## MgCu2SiS4 (I-42m), +1.5% equibiaxial strain in (001)
PBEsol results
volume: 18.4 Å³ per atom
experimental value: unstrained MgCu2SiS4 (Pmn21): volume = 18.83 Å³/atom (293 K, diffraction)